Simulation summary

With GFN1-xTB (tight binding), we obtain for In2GaAlP4 in P3m1 (at 2 GPa) a lowest optical phonon at the zone centre (negative if imaginary) of 37.73 cm⁻¹.
Calculations on Cs2AgInCl6 double perovskite in Fm-3m with DFT (PBEsol) (remark: doubtful) yield a static dielectric constant of 10.
With HSE06 hybrid DFT, we obtain for La2In3AgS8 in Imm2 a calculated band gap of 1.0 eV.
With DFT (PBEsol), we obtain for IrCu2Zn in I4/mmm an elastic constant C13 of 182.3 GPa, an elastic constant C33 of 224.5 GPa, an elastic constant C44 of 86.70 GPa, a Drude plasma energy (mean over directions) of 4.894 eV, a Drude plasma energy (in the basal plane) of 4.928 eV and a Drude plasma energy (along c) of 4.825 eV.
Calculations on NbGaF6 in R-3 with r2SCAN meta-GGA (remark: without LO-TO splitting) yield a highest zone-center phonon of 667 cm⁻¹.
With DFT (PBEsol), we obtain for YNi3Au2 in P6/mmm (keeping the YNi3Cu2 lattice) a density of states within about 0.2 eV of the Fermi level of 0.916 states/eV per atom and a largest spin moment on one atom of 0.000 μB.
Experiment gives YN (Fm-3m) a volume of 14.50 Å³/atom (diffraction). Calculations on B1 YN with r2SCAN+rVV10 yield a volume of 15 Å³ per atom.
With HSE06 hybrid DFT, we obtain for La4Pt4Bi3Sb in Imm2 a calculated band gap of 0.0 eV.
With HSE06+BSE, we obtain for Ca2ScTaO6 in I4/m a binding energy of the lowest direct exciton of 0.422 eV and a refractive index at 589 nm with excitons of 2.193.
Calculations on SrCu2Ga in R-3m with DFT-LDA yield a density of states within about 0.2 eV of the Fermi level of 0.476 states/eV per atom and a mean Fermi velocity of 6.337 10⁵ m/s.
With DFT (PBEsol), we obtain for LuAlSi in Cmcm a phonon-limited resistivity at 300 K of 15 μΩ cm.
In the lab, CdSiP2 (I-42d) at ambient pressure shows a thermal conductivity of 13.6 W/(m K) (295 K). In the lab, CdSiP2 (chalcopyrite, I-42d) at ambient pressure shows a thermal conductivity of 13.6 W/(m K) (single crystal). Calculations on CdSiP2 chalcopyrite (P = 1 GPa) with r2SCAN meta-GGA yield a lowest optical phonon at the zone centre (negative if imaginary) of 68.85 cm⁻¹, a mean lattice thermal conductivity at 300 K of 13.47 W/(m K), a lattice thermal conductivity across the c axis at 300 K of 13.87 W/(m K), a lattice thermal conductivity along the c axis at 300 K of 12.66 W/(m K) and a mean lattice thermal conductivity at 300 K with a single isotope of each element of 13.90 W/(m K).